{"compound": "orthorhombic Nb3Si4As2", "space_group": "C222", "method": "PET-OMat-S (machine-learned potential)", "remark": "without LO-TO splitting", "ω_max(Γ) [cm-1]": 377}
{"compound": "tetragonal Cd2SSe", "space_group": "P4/mmm", "method": "r2SCAN+D4", "remark": "without LO-TO splitting", "ω_max(Γ) [cm-1]": 209}
{"compound": "zinc-blende indium arsenide", "space_group": "F-43m", "system": "-1.5% biaxial strain in the (001) plane", "method": "GGA-PBEsol", "remark": "without LO-TO splitting", "ω_max(Γ) [cm-1]": 212, "experimental value": "unstrained InAs (zinc blende, F-43m): highest zone-centre phonon = 217.3 cm⁻¹ (300 K, Raman)"}
{"compound": "gallium(II) sulfide", "system": "sheet", "method": "PBEsol+D3(BJ)", "remark": "without LO-TO splitting", "ω_max(Γ) [cm-1]": 368}
{"compound": "rhombohedral Cu5S4Se", "space_group": "R3m", "method": "PET-OMat-S (machine-learned potential)", "remark": "without LO-TO splitting", "ω_max(Γ) [cm-1]": 316}
{"compound": "cubic cadmium sulfide", "space_group": "F-43m", "system": "on the lattice of CdSe", "method": "PET-OMAD-S (machine-learned potential)", "remark": "without LO-TO splitting", "ω_max(Γ) [cm-1]": 180, "experimental value": "CdS (F-43m): highest zone-centre phonon = 246 cm⁻¹ (film, 4.1 nm, 100 K, in situ resonant Raman)"}
{"compound": "Cd2SeTe", "space_group": "P3m1", "system": "at 4 GPa", "method": "PET-OMAD-S (machine-learned potential)", "remark": "without LO-TO splitting", "ω_max(Γ) [cm-1]": 199}
{"compound": "tetragonal In3AsSb2", "space_group": "I-4m2", "system": "+1.5% biaxial strain in the (001) plane", "method": "GGA-PBEsol", "remark": "without LO-TO splitting", "ω_max(Γ) [cm-1]": 189}
{"compound": "monoclinic indium germanate", "system": "-0.5% uniaxial strain along [001]", "method": "PET-OMat-S (machine-learned potential)", "remark": "without LO-TO splitting", "ω_max(Γ) [cm-1]": 956}
{"compound": "zinc-blende SiGe", "method": "SevenNet-0 (machine-learned potential)", "remark": "without LO-TO splitting", "ω_max(Γ) [cm-1]": 331, "experimental value": "Si0.5Ge0.5 (diamond-type random alloy, Fd-3m): highest zone-centre phonon = 490 cm⁻¹ (film, 300 K, Raman scattering)"}
{"compound": "rhombohedral PbZnSeTe", "space_group": "R3m", "method": "PET-OMat-S (machine-learned potential)", "remark": "doubtful: this method may have relaxed the cell to another structure than the given one; without LO-TO splitting", "ω_max(Γ) [cm-1]": 163}
{"compound": "BiSbTe3", "system": "sheet, +3% biaxial strain in its plane", "method": "PBE+D3", "remark": "without LO-TO splitting", "ω_max(Γ) [cm-1]": 154}
{"compound": "CuAu-ordered Ga2AsSb", "space_group": "P-4m2", "system": "+2% biaxial strain in the (001) plane", "method": "PET-OMat-S (machine-learned potential)", "remark": "without LO-TO splitting", "ω_max(Γ) [cm-1]": 222}
{"compound": "trigonal Hg2Zn4Se3Te3", "space_group": "P3m1", "system": "+4.5% shear strain between [11-20] and [0001]", "method": "GGA-PBEsol", "remark": "without LO-TO splitting", "ω_max(Γ) [cm-1]": 227}
{"compound": "trigonal PbHgSe2", "space_group": "P3m1", "method": "LDA", "remark": "without LO-TO splitting", "ω_max(Γ) [cm-1]": 179}
{"compound": "tetragonal barium carbide", "space_group": "I4/mmm", "system": "on the lattice of SrC2", "method": "GGA-PBE", "remark": "without LO-TO splitting", "ω_max(Γ) [cm-1]": 1914, "experimental value": "unstrained BaC2 (I4/mmm): highest zone-centre phonon = 1831 cm⁻¹ (powder, Raman)"}